Task: estimate the TM result for the (001) surface of tetragonal Na3SbS4 (space group P-421c) (10.8 Å film).
Answer: electron affinity 3.86 eV

Task: estimate the DFT-PBEsol result for TaNb$_{2}$Al$_{9}$ (space group C2/m).
Answer: volume 15.6 Å³/atom

Q: What does hybrid DFT (HSE06) give for the (110) surface plane of Mg$_{2}$HfZn$_{3}$ (space group P4/mmm) (8.9 Å thick film)?
A: The work function is 3.87 eV.

Q: What does hybrid DFT (HSE06) give for Fe incorporated on the Ta sublattice in a sheet of HfTaS₃Se (1 of 6 replaced)?
A: The calculated widest gap near the Fermi level is 0.658 eV and the calculated gap between filled and empty levels is 0.000 eV.

Q: What does DFT (r2SCAN) give for Zn on the Au site in Ba$_{2}$CaAu (space group P4/mmm) (substitution level 1/8)?
A: The lattice constant a is 4.055 Å, the lattice constant c is 10.39 Å, the mean distance from the doped site to its 8 nearest neighbours is 3.462 Å and the change in volume per atom is 0.099 %.

Task: estimate the WC result for TaFeCoGa (space group F$\bar{4}$3m).
Answer: density of states within about 0.4 eV of the Fermi level 0.583 states/eV per atom, spin polarisation near the Fermi level 54.77 %, largest spin moment on one atom 0.569 μB, magnetocrystalline anisotropy (positive for an easy axis) 0.000 meV/atom, magnetocrystalline anisotropy per volume (positive for an easy axis) 0.000 MJ/m³ and orbital moment of the most magnetic element 0.009 μB

Task: estimate the DFT (LDA) result for Pd on the Rh site in Ir$_{5}$Rh (space group Amm2) (substitution level 1/6) (remark: doubtful: it includes the strain energy of another functional's geometry).
Answer: substitution energy 0.43 eV

Q: What does optB88-vdW give for Nb$_{2}$Te$_{3}$ (space group C2/m)?
A: The density of states within about 0.2 eV of the Fermi level is 0.631 states/eV per atom.

Q: What does DFT (r2SCAN) give for Se substituting for As (site 3 of 3) in In4Ga4As3Sb5 (space group Pmm2) (1 in 6)?
A: The calculated gap between filled and empty levels is 0.000 eV.

Q: What does hybrid DFT (HSE06) give for the (110) surface plane of ScHfIr$_{2}$ (space group P4/mmm) (8.8 Å thick film) (remark: doubtful)?
A: The density of states within about 0.2 eV of the Fermi level is 0.476 states/eV per atom.

Q: What does v2-sregTM give for P on the N site (site 1 of 6) in Hf$_{3}$Zr$_{2}$TaN$_{6}$ (space group P3m1) (16.7% P-doped)?
A: The density of states within about 0.4 eV of the Fermi level is 0.317 states/eV per atom.

Task: estimate the DFT-PBEsol result for Pt on the Al site in L21 MnFe$_{2}$Al (25% Pt-doped) (remark: not the ground state).
Answer: lattice constant a 5.635 Å, mean distance from the doped site to its 8 nearest neighbours 2.481 Å and change in volume per atom 1.891 %

Task: estimate the hybrid DFT (HSE06) result for ordered MgS$_{0.2}$Te$_{0.6}$Se$_{0.2}$ (space group Cm).
Answer: energy of mixing from Mg5SSe4 and Mg5STe4 in the Imm2 structure 6.781 meV/atom

Task: estimate the DFT-PBEsol result for the (100) surface of Zn3SSeTe (space group Imm2) (6.1 Å film).
Answer: ionization energy 5.25 eV

Q: What does rMS-RPBEl give for HfPtAl (space group P$\bar{6}$2m)?
A: The density of states within about 0.4 eV of the Fermi level is 0.351 states/eV per atom.

Task: estimate the DFT-PBEsol result for Sb on the P site in CsVP$_{2}$S$_{7}$ (space group C2) (substitution level 1/6).
Answer: substitution energy 0.71 eV

Task: estimate the hybrid DFT (HSE06) result for Sn on the In site in PdNi$_{4}$In (space group F$\bar{4}$3m) (substitution level 1/4).
Answer: density of states within about 0.4 eV of the Fermi level 0.603 states/eV per atom

Task: estimate the DFT (r2SCAN) result for Ca$_{3}$Hg$_{2}$As$_{4}$ (space group C2/m).
Answer: mean distance from As to its 6 nearest neighbours 2.914 Å

Q: What does MS1 give for Ag on the Ru site in Ta$_{5}$Ru (space group P4/mmm) (substitution level 1/4)?
A: The density of states within about 0.4 eV of the Fermi level is 0.832 states/eV per atom.

Q: What does r2SCAN+rVV10 give for 1T-platinum disulfide?
A: The lattice constant a is 3.551 Å.
Experimentally, PtS2 (P-3m1) has a = 3.542, c = 5.043 Å (CdI2 type, single crystal).

Task: estimate the HSE06+D3(BJ) result for TaMoS3Te (space group Pm).
Answer: density of states within about 0.4 eV of the Fermi level 0.229 states/eV per atom

Q: What does DFT-PBEsol give for W on the Ta site (site 1 of 3) in Ta$_{6}$VC$_{7}$ (space group R$\bar{3}$m) (16.7% W-doped)?
A: The density of states within about 0.4 eV of the Fermi level is 0.371 states/eV per atom.

Q: What does hybrid DFT (HSE06) give for Ga3AlN4 (space group R3m)?
A: The calculated widest gap near the Fermi level is 3.441 eV and the calculated gap between filled and empty levels is 3.441 eV.
In experiments on Ga3AlN4 (alloy, P63mc), the band gap is 3.95 eV (film, 106 nm, 300 K, spectroscopic ellipsometry).

Task: estimate the HSEsol result for Zn on the Ge site in Ti$_{4}$Co$_{7}$Ge$_{6}$ (space group Im$\bar{3}$m) (substitution level 1/12).
Answer: density of states within about 0.4 eV of the Fermi level 0.133 states/eV per atom

Q: What does hybrid DFT (HSE06) give for the (110) surface plane of MgAu$_{2}$Sn (space group Fm$\bar{3}$m) (4.8 Å thick film)?
A: The work function is 4.11 eV.

Q: What does DFT (r2SCAN) give for Be on the Bi site (3-fold site) in pilsenite (Bi$_{4}$Te$_{3}$) (substitution level 1/16)?
A: The lattice constant a is 4.429 Å, the lattice constant c is 43.60 Å, the mean distance from the doped site to its 3 nearest neighbours is 2.541 Å and the change in volume per atom is -1.880 %.

Q: What does hybrid DFT (HSE06) give for the (110) surface plane of Sc$_{2}$RuPd (space group P4/mmm) (4.6 Å thick film)?
A: The calculated band gap is 0.00 eV.

Task: estimate the DFT-PBEsol result for the (10$\bar{1}$0) surface plane of barium iridate (BaIrO$_{3}$) (space group P6$_{3}$mc) (19.8 Å thick film).
Answer: work function 2.89 eV

Q: What does DFT (r2SCAN) give for Ca$_{2}$Ir$_{2}$Al (space group Immm)?
A: The density of states within about 0.4 eV of the Fermi level is 0.447 states/eV per atom.

Q: What does DFT (r2SCAN) give for WPd$_{4}$ (space group R$\bar{3}$m)?
A: The density of states within about 0.4 eV of the Fermi level is 1.060 states/eV per atom.

Task: estimate the HISS result for Pt$_{3}$PdCoNiSi$_{6}$ (space group Pm) (remark: doubtful).
Answer: energy of mixing from Pt3PdNi2Si6 and Pt3PdCo2Si6 in the Pmm2 structure -27.21 meV/atom

Task: estimate the DFT (r2SCAN) result for Zn on the Ge site in cristobalite-like germanium diselenide (space group I$\bar{4}$2d) (6.25% Zn-doped) (remark: doubtful: the moment doesn't fit the electron count, so bands are partly filled on this k-mesh).
Answer: net spin moment of the cell 1.748 μB and largest spin moment on one atom 0.154 μB